Computed values

Calculations on trigonal ZnSbAs (P3m1) with M06-SX yield a calculated band gap Eg of 0.00 eV.

Experimentally, MgSiO3 (enstatite, Pbca) has a band gap of 8.8 eV (300 K, normal-incidence specular reflectance). Calculations on MgSiO3 post-perovskite with WC yield a calculated band gap Eg of 5.13 eV.

With WC, we obtain for D022 NbPd3 (at 2 gigapascals) a calculated band gap Eg of 0.00 eV.

Calculations on orthorhombic MnCoC2 (Amm2) (at 6 gigapascals) with SCAN yield a calculated band gap Eg of 0.00 eV.

Calculations on monoclinic CBr3F3Ge (C2/m) (at 1 gigapascals) with HSE06+D3 yield a calculated band gap Eg of 4.78 eV.

Calculations on tetragonal Ti2MnRh2CoAl2 (P-4m2) with HSE06 yield a calculated band gap Eg of 0.00 eV.

With DD-PBE0, we obtain for rhombohedral KB2SbO6 (R-3) a calculated band gap Eg of 7.24 eV.

Calculations on monoclinic Ba3SrAu2O (C2/m) (uniaxially strained by +1% along [010]) with PBEsol (remark: doubtful: it relaxed to a cell whose proportions differ from the given one's by over 8%) yield a calculated band gap Eg of 0.00 eV.

Calculations on tetragonal Ba2FeTaO6 (P4/mmm) (using the Sr2FeTaO6 cell parameters) with PBEsol+DMFT yield a calculated band gap Eg of 0.00 eV.

Calculations on tetragonal BaCu2Sn2 (P4/nmm) with PBEsol yield a calculated band gap Eg of 0.00 eV.

In experiments on RuSi (P213), the band gap is 0.31 eV (activated resistivity). With N12-SX, we obtain for FeSi-type RuSi (P2_13) a calculated band gap Eg of 0.87 eV.

Calculations on rhombohedral NaScO2 (R-3m) with r2SCAN yield a calculated band gap Eg of 2.41 eV.